Pb₂ZrHfO₆ in Fm3̄m | DFT-r2SCAN | atomic volume 14.2 A^3/atom
Cs₂LiAlI₆ in P4/mmm | DFT-PBE | unit-cell parameter a 5.882 Å | c-axis length 12.12 Å | density 4.201 g cm⁻³ | average nearest-neighbor distance 3.056 Å
ScAlGeO in R3̄m | LAK | theoretical electronic band gap 0.00 eV
rock-salt SnSe in Fm3̄m, (001) biaxial strain, ε = +0.8% | SevenNet-l3i5 (machine-learned potential) | atomic volume 28.2 A^3/atom [observed: unstrained SnSe (Fm-3m): volume 27.27 Å³/atom (diffraction)]
YAlO3 in R-3 | HSE06@PBE | theoretical Eg (direct) 6.808 eV
BaBiO₃ in Pm3̄m | DFT-PBEsol | electronic density of states near the Fermi level (within about 0.2 eV) 0.163 states/eV per atom | energy difference ΔE with respect to the C2/m phase 30.15 meV atom⁻¹
PbZnSeTe in P3m1 | DFT-PBEsol | effective mass of electrons 0.36 m_0
MoWO6 in P4mm, +2.4% biaxial strain in the (110) plane | HSE06@PBE (remark: doubtful: the cells may differ in a second way, such as a distortion that only some of them made, so their differences needn't come from the stated change) | theoretical electronic band gap 1.36 eV